Within WC, NbLaCa₂O₆ [I4/m] (remark: doubtful: it includes the strain energy of another functional's geometry) is found to have a formation energy of -2.98 eV atom⁻¹.
AlSb [P4₂/mnm] (uniaxial strain ∥ [110]: -1.5%) was studied in r2SCAN (remark: without LO-TO splitting), where its highest optical phonon frequency at Γ equals 335 1/cm. In experiments on unstrained AlSb (F-43m), the highest zone-centre phonon is 319 cm⁻¹ (infrared reststrahlen reflectivity).
Within r2SCAN, cubic TiC is found to have a density of 4.888 g/cm3, a mean nearest-neighbour distance of 2.166 Å, a lattice parameter along the a axis of 4.333 Å and a mean distance d_avg of the 2 nearest atoms from the C site of 2.166 Å. Experiment gives it a density of 4.93 g/cm³ (fcc) and a = 4.328 Å (B1 (NaCl), MC_x).
Within HISS+SOC, Sc2GaN3 [Cmcm] is found to have an average volume per atom of 10.6 Å^3/atom.
InHf₄MgC₂ [P6̄m2] was studied in PBEsol, where its bulk modulus B0 equals 118 GPa.
InScSb₂Se₂Te₄ [Pm] was studied in LDA, where its average volume per atom equals 28.2 Å^3/atom.
Within PBEsol, ordered PbS₀.₈Se₀.₂ [R3̄m] is found to have a C33 of 84.19 GPa, a C44 of 50.19 GPa, a Poisson's ratio (Voigt–Reuss–Hill average) of 0.267, a longitudinal acoustic velocity (polycrystalline average) of 3.595 km s⁻¹, a transverse elastic wave velocity in the polycrystal of 2.027 km s⁻¹ and a Debye characteristic temperature from elastic data of 226.0 K.
ordered CuAlSe₀.₅S₀.₅Te [C2] was studied in LDA, where its average volume per atom equals 22.4 Å^3/atom.
Within HSE06, wolframite-type TaGaO₄ ((001) plane strained biaxially by -1.2%) is found to have a calculated smallest direct gap of 5.431 eV, a strain energy of 3.760 meV atom⁻¹ and a mean in-plane normal stress in the tension-positive convention of -4.829 GPa.
Ga₆InP₇ [I4̄m2] (at the lattice parameters of InGa₆As₇) was studied in HSE06, where its calculated smallest direct gap equals 1.538 eV.
α-nitrogen (N) (at p = 3 GPa) was studied in rev-vdW-DF2, where its average volume per atom equals 15.5 Å^3/atom.
Within mTASK, ZnCd₂ [C2/m] (at the lattice parameters of Au₂Zn) is found to have a mean density of states in a window of roughly ±0.2 eV centred on EF of 0.255 states/eV per atom and a mean Fermi velocity ⟨vF⟩ of 14.93 10⁵ m/s.
AlPt₃ [Pm3̄m] was studied in MACE-MPA-0 (machine-learned potential), where its average volume per atom equals 15.1 Å^3/atom.
Sn₃ZrSe₈ [P2/m] was studied in LDA (remark: doubtful: it includes the strain energy of another functional's geometry), where its formation energy equals -0.54 eV atom⁻¹.
IrBaF₆ [R3̄m] ((112̄0) plane strained biaxially by +1.5%) was studied in r2SCAN (remark: doubtful: the cells may be in different spin or electronic states, so their differences needn't come from the stated change; without LO-TO splitting), where its highest optical phonon frequency at Γ equals 619 1/cm.
Within PBEsol+DMFT, ZrNb2W3 [P4/mmm] is found to have a calculated Eg of 0.00 eV.
Within TM, Sr3GaO [Pm-3m] is found to have an average volume per atom of 26.6 Å^3/atom.
Within HSE06, PtW₄ [R3̄m] (at the lattice parameters of V₄Pt) is found to have a calculated Eg of 0.00 eV.
Within r2SCAN, Al₂BP₂As [I4̄m2] is found to have a lattice parameter along the a axis of 3.654 Å, a lattice parameter c of 16.24 Å, a density of 3.087 g/cm3, a mean nearest-neighbour distance of 2.236 Å, a shortest P–X distance (X in the first shell) of 2.121 Å and a largest P–ligand distance in the first coordination shell of 2.337 Å.
BiSn₃Al₂Au₄Sb₂ [I4̄2m] was studied in MACE-MPA-0 (machine-learned potential) (remark: without LO-TO splitting), where its highest optical phonon frequency at Γ equals 186 1/cm.
Within r2SCAN+D3(BJ)-ATM, YLuV2O8 [I-4m2] is found to have an average volume per atom of 12.9 Å^3/atom.
Within PBEsol, BaMgBO3F [P-6] (remark: without LO-TO splitting) is found to have a highest optical phonon frequency at Γ of 1230 1/cm.
SnAlZn₂Ba [I4mm] was studied in r2SCAN+SOC, where its average volume per atom equals 24.1 Å^3/atom.
Within PET-OMAD-S+D3(BJ) (machine-learned potential), InGa4PAs4 [R3m] (-0.75% biaxial strain in the (0001) plane) (remark: without LO-TO splitting) is found to have a highest optical phonon frequency at Γ of 362 1/cm.
CdLiSb [P6₃mc] was studied in r2SCAN, where its formation energy equals -0.44 eV atom⁻¹.
Within r2SCAN, wurtzite SiGe [P63mc] (at 6 GPa) is found to have a lattice parameter along the a axis of 3.823 Å, a lattice parameter c of 6.323 Å, a density of 4.180 g/cm3, a mean nearest-neighbour distance of 2.347 Å, a shortest Si–X distance (X in the first shell) of 2.347 Å and a largest Si–ligand distance in the first coordination shell of 2.362 Å.
B₄P₃Sb [P3m1] (uniaxial strain ∥ [11̄00]: +0.5%) was studied in BEEF-vdW, where its average volume per atom equals 13.4 Å^3/atom.
Within BLYP, ordered Sn₀.₇₅Ge₀.₂₅O₂ [Cmmm] is found to have an average volume per atom of 12.3 Å^3/atom.
Within BEEF-vdW, ordered HgBr₁.₅I₀.₅ [Cm] (remark: without LO-TO splitting) is found to have a highest optical phonon frequency at Γ of 236 1/cm.
Within HSE06, GaFeMn₂ [F4̄3m] (under biaxial strain of -3% in the (001) plane, other dimensions fixed) is found to have a calculated Eg of 0.00 eV.
Within r2SCAN, Hg₂CuBSe₄ [I4̄] (remark: doubtful: the gap is so narrow that the bands may be crossed or inverted) is found to have a calculated smallest direct gap of 0.035 eV.
SnInAu [F4̄3m] was studied in PBEsol, where its formation energy equals -0.21 eV atom⁻¹.